Task: estimate the DFT-PBEsol result for wurtzite ZnTe.
Answer: Voigt–Reuss–Hill shear modulus 23.71 GPa, Young's modulus (Voigt–Reuss–Hill average) 61.49 GPa, elastic constant C11 84.47 GPa, elastic constant C12 37.57 GPa and elastic constant C13 27.37 GPa
Experiment gives ZnTe (F-43m) a shear modulus of 23.5 GPa and a Young's modulus of 61 GPa (literature aggregate value).

Q: What does DFT-PBEsol give for defect chalcopyrite CdGa2Te4 (I-4)?
A: The Voigt–Reuss–Hill shear modulus is 17.48 GPa, the Young's modulus (Voigt–Reuss–Hill average) is 44.06 GPa, the elastic constant C11 is 44.73 GPa, the elastic constant C12 is 19.06 GPa and the elastic constant C13 is 25.54 GPa.

Q: What does DFT-PBEsol give for CdZnS2 (P-4m2) ((001) plane strained biaxially by +1.2%)?
A: The Voigt–Reuss–Hill shear modulus is 24.14 GPa, the Young's modulus (Voigt–Reuss–Hill average) is 64.73 GPa, the elastic constant C11 is 106.7 GPa, the elastic constant C12 is 37.61 GPa and the elastic constant C13 is 59.20 GPa.

Task: estimate the PET-OMat-S (machine-learned potential) result for α-Ti (P63/mmc).
Answer: Voigt–Reuss–Hill shear modulus 60.31 GPa, Young's modulus (Voigt–Reuss–Hill average) 152.5 GPa, elastic constant C11 196.1 GPa, elastic constant C12 45.57 GPa, elastic constant C13 72.09 GPa and elastic constant C33 202.6 GPa
Measurements on Ti (P63/mmc) find a shear modulus of 44 GPa (α (hcp), 293 K), a Young's modulus of 115.7 GPa (293 K), a C11 of 162.4 GPa (single crystal, 300 K), a C12 of 92 GPa (hcp alpha, single crystal, ultrasonic), a C13 of 69 GPa (hcp, single crystal, 298 K) and a C33 of 180.7 GPa (single crystal).

Q: What does PET-OMAD-S (machine-learned potential) give for Rh3Pt (Pm-3m)?
A: The Voigt–Reuss–Hill shear modulus is 160.2 GPa, the Young's modulus (Voigt–Reuss–Hill average) is 407.8 GPa, the highest zone-center phonon frequency of the computed cell is 225.4 cm-1, the ΔE_mix vs. Fm-3m Pt and Fm-3m Rh is -26.48 meV per atom, the νH is 0.272 and the aggregate compressional wave velocity VP is 5.821 km/s.

Q: What does PET-OMAD-S (machine-learned potential) give for RuIr3 (Pm-3m)?
A: The Voigt–Reuss–Hill shear modulus is 263.2 GPa, the Young's modulus (Voigt–Reuss–Hill average) is 639.2 GPa, the highest zone-center phonon frequency of the computed cell is 186.8 cm-1, the ΔE_mix vs. Fm-3m Ir and Fm-3m Ru is -45.67 meV per atom, the νH is 0.214 and the aggregate compressional wave velocity VP is 5.972 km/s.

Task: estimate the DFT-PBEsol result for perovskite KZnF3.
Answer: Voigt–Reuss–Hill shear modulus 36.62 GPa, Young's modulus (Voigt–Reuss–Hill average) 95.38 GPa, elastic constant C11 138.0 GPa, elastic constant C12 51.63 GPa and elastic constant C44 32.79 GPa
In the lab, it shows a shear modulus of 39.2 GPa (Voigt average of measured elastic constants), a C11 of 134.5 GPa, a C12 of 52.7 GPa and a C44 of 38.1 GPa.

Task: estimate the PET-OMat-S (machine-learned potential) result for Mg3InC (Pm-3m).
Answer: Voigt–Reuss–Hill shear modulus 35.74 GPa, Young's modulus (Voigt–Reuss–Hill average) 89.86 GPa, elastic constant C11 106.8 GPa, elastic constant C12 39.08 GPa, elastic constant C44 37.04 GPa and νH 0.257

Q: What does PET-OMAD-S (machine-learned potential) give for rhombohedral LaOF?
A: The Voigt–Reuss–Hill shear modulus is 81.04 GPa, the Young's modulus (Voigt–Reuss–Hill average) is 195.4 GPa, the elastic constant C11 is 274.3 GPa, the elastic constant C12 is 8.54 GPa, the elastic constant C13 is 72.15 GPa and the elastic constant C33 is 153.3 GPa.

Q: What does PET-OMAD-S (machine-learned potential) give for PdBe (Pm-3m) (constrained to the PdCu lattice)?
A: The Voigt–Reuss–Hill shear modulus is 31.86 GPa, the Young's modulus (Voigt–Reuss–Hill average) is 84.74 GPa, the elastic constant C11 is 106.8 GPa, the elastic constant C12 is 71.17 GPa, the elastic constant C44 is 46.99 GPa and the νH is 0.330.

Task: estimate the PET-OMAD-S (machine-learned potential) result for TiAlN2 (P-4m2).
Answer: Voigt–Reuss–Hill shear modulus 79.79 GPa, Young's modulus (Voigt–Reuss–Hill average) 210.7 GPa, elastic constant C11 329.3 GPa, elastic constant C12 94.51 GPa, elastic constant C13 159.8 GPa and elastic constant C33 269.4 GPa
Experiment gives Ti0.5Al0.5N (alloy) a Young's modulus of 450 GPa (film, approximate, sputtered coating, residual stress -1.5 GPa).

Q: What does MACE-MPA-0 (machine-learned potential) give for HfTaC2 (P4/mmm) (m/n superlattice, m = 1, n = 1)?
A: The Voigt–Reuss–Hill shear modulus is 230.5 GPa, the Young's modulus (Voigt–Reuss–Hill average) is 560.5 GPa, the νH is 0.216, the aggregate compressional wave velocity VP is 6.863 km/s, the polycrystalline transverse sound velocity is 4.132 km/s and the Debye temperature from elastic constants is 597.7 K.
Experiment gives HfTaC2 (alloy, Fm-3m) a Young's modulus of 523.8 GPa.